Simulation summary

The S_{Se} defect (next to 2 Cd and 2 Mg) in Cd2MgSeTe2 [P1] (1/6 substitution) was studied in r2SCAN, where its calculated max. energy gap near EF equals 1.511 eV and its calculated energy separation between the highest filled and lowest empty states equals 1.511 eV. Within DD-r2SCANH, the Ru_{Ni} defect in BaNiO3 [P6_3mc] (1/6 substitution) (remark: doubtful) is found to have a calculated max. energy gap near EF of 1.317 eV. The Se_{S}⁰ defect (site 2 of 2) in Mo4S2Se5Te [Pm] (24-atom host supercell) was studied in RS-DDH, where its calculated max. energy gap near EF equals 1.059 eV and its calculated energy separation between the highest filled and lowest empty states equals 1.059 eV. The O_{i}⁰ defect in CaH6LuNa [P-6] (54-atom host supercell) was studied in RS-DDH, where its calculated max. energy gap near EF equals 4.897 eV and its calculated energy separation between the highest filled and lowest empty states equals 4.897 eV. Within mTASK, a neutral Cs interstitial in Cs2Te3 [Immm] (35-atom cell) is found to have a calculated max. energy gap near EF of 1.002 eV and a calculated energy separation between the highest filled and lowest empty states of 0.000 eV. Within PBEsol, NaO2Tl [P6_3/mmc] is found to have a calculated max. energy gap near EF of 0.603 eV and a calculated energy separation between the highest filled and lowest empty states of 0.603 eV. Ag3S2SbSe2 [C2] was studied in PBEsol, where its calculated max. energy gap near EF equals 0.685 eV and its calculated energy separation between the highest filled and lowest empty states equals 0.032 eV. Sc4N2Se3 [C2/m] was studied in PBEsol, where its calculated max. energy gap near EF equals 1.179 eV and its calculated energy separation between the highest filled and lowest empty states equals 1.179 eV. Within LDA, Al5GaSb6 [Pmm2] is found to have a calculated max. energy gap near EF of 0.831 eV and a calculated energy separation between the highest filled and lowest empty states of 0.831 eV. Within HSE06, CrLiO4Rb [P6_3] is found to have a calculated max. energy gap near EF of 4.423 eV and a calculated energy separation between the highest filled and lowest empty states of 4.423 eV. Within PBEsol, Hg substituting for Li in NaLi2LaP2 [P-3m1] (1 in 18) is found to have a calculated max. energy gap near EF of 0.683 eV and a calculated energy separation between the highest filled and lowest empty states of 0.000 eV. Within HSE06, the Ge_{Sn} defect in In2SSn [I-42d] (1/8 substitution) is found to have a calculated max. energy gap near EF of 0.233 eV and a calculated energy separation between the highest filled and lowest empty states of 0.233 eV. ferroelectric LiNbO3 [R3c] was studied in r2SCAN0, where its calculated max. energy gap near EF equals 6.259 eV and its calculated energy separation between the highest filled and lowest empty states equals 6.259 eV. When it is measured, the band gap is 4.19 eV (ultraviolet reflectivity). The Cl_{O} defect (2-fold site) in F5KN2O2S [P2_1/m] (1/8 substitution) was studied in HSE06+D3(BJ) (remark: doubtful), where its calculated max. energy gap near EF equals 2.360 eV. Within r2SCAN, As3Ga8P3Sb2 [Amm2] is found to have a calculated max. energy gap near EF of 0.683 eV and a calculated energy separation between the highest filled and lowest empty states of 0.683 eV. Within DD-PBE0, the V_{S}⁰ defect (next to 1 Cd and 3 Zn) in Cd2SSe2Zn [P3m1] (36-atom host supercell) is found to have a calculated max. energy gap near EF of 1.873 eV and a calculated energy separation between the highest filled and lowest empty states of 1.873 eV. Within HSE06, Ba2GeP2 [P21/c] is found to have a calculated max. energy gap near EF of 0.945 eV and a calculated energy separation between the highest filled and lowest empty states of 0.945 eV. AsOYZn [R-3m] was studied in HSE06, where its calculated max. energy gap near EF equals 1.501 eV and its calculated energy separation between the highest filled and lowest empty states equals 1.501 eV. Experiment gives AsOYZn (P4/nmm) a band gap of 1.9 eV (optical). Within HSE06, wurtzstannite CdCu2GeS4 is found to have a calculated max. energy gap near EF of 1.718 eV and a calculated energy separation between the highest filled and lowest empty states of 1.718 eV. In experiments on it, the band gap is 2.05 eV (orthorhombic). The Ag_{Zn} defect in NaRbS2Zn [C2/c] (1/6 substitution) was studied in HSE06, where its calculated max. energy gap near EF equals 2.124 eV, its calculated energy separation between the highest filled and lowest empty states equals 0.839 eV, its total magnetic moment per cell equals 1 Bohr magnetons and its largest local magnetic moment (spin contribution) equals 0.220 Bohr magnetons. Within SCAN+rVV10, CaO2V [C2/m] is found to have a calculated max. energy gap near EF of 1.321 eV and a calculated energy separation between the highest filled and lowest empty states of 1.321 eV. Within HSE06, the Ga_{Al}⁰ defect in AlGaMgSe3Te [P1] (35-atom host supercell) is found to have a calculated max. energy gap near EF of 2.748 eV and a calculated energy separation between the highest filled and lowest empty states of 2.748 eV. Within HSE06, the Sb_{Te} defect (site 2 of 3) in Cd3Mg2Se2Te3 [Cm] (1/9 substitution) is found to have a calculated max. energy gap near EF of 1.348 eV and a calculated energy separation between the highest filled and lowest empty states of 0.000 eV. CdPb2STe2 [P-3m1] was studied in LDA, where its calculated max. energy gap near EF equals 0.228 eV and its calculated energy separation between the highest filled and lowest empty states equals 0.228 eV. Cl substituting for S (site 2 of 2) in Cd3Zn3S2Se4 [Cm] (1 in 6) was studied in r2SCAN, where its calculated max. energy gap near EF equals 1.390 eV and its calculated energy separation between the highest filled and lowest empty states equals 0.000 eV. Within RS-DDH, the V_{Be}⁰ defect in AlBeInSe4 [I-4] (56-atom host supercell) is found to have a calculated max. energy gap near EF of 1.719 eV and a calculated energy separation between the highest filled and lowest empty states of 1.719 eV. Within PBEsol, O16PbSi2Sn11 [Pmm2] is found to have a calculated max. energy gap near EF of 1.184 eV and a calculated energy separation between the highest filled and lowest empty states of 1.184 eV. Within HSE06, the Te_{N} defect (3-fold site) in CN4Si2 [Pc] (1/16 substitution) is found to have a calculated max. energy gap near EF of 1.900 eV, a calculated energy separation between the highest filled and lowest empty states of 1.900 eV, a total magnetic moment per cell of 1 Bohr magnetons and a largest local magnetic moment (spin contribution) of 0.251 Bohr magnetons. S substituting for O in GeCu2O4 [C2/c] (1 in 16) was studied in mBJ, where its calculated max. energy gap near EF equals 2.172 eV and its calculated energy separation between the highest filled and lowest empty states equals 2.172 eV. Within HSE06, Zn substituting for B in BaBiBS4 [P-1] (1 in 6) is found to have a calculated max. energy gap near EF of 1.828 eV and a calculated energy separation between the highest filled and lowest empty states of 0.000 eV. As measured, undoped BaBiBS4 (C2/m) has a band gap of 2.34 eV (experimental value quoted from Geng et al.). Within ωB97X, the Mo_{W}⁰ defect in Mo2S5TeW [P3m1] (63-atom host supercell) is found to have a calculated max. energy gap near EF of 4.039 eV and a calculated energy separation between the highest filled and lowest empty states of 4.039 eV. Within PBEsol, the W_{Zn} defect (site 4 of 4) in 8H-SZn (1/24 substitution) is found to have a calculated max. energy gap near EF of 1.474 eV and a calculated energy separation between the highest filled and lowest empty states of 0.000 eV. Experimentally, undoped SZn (8H, P63mc) has a band gap of 3.83 eV.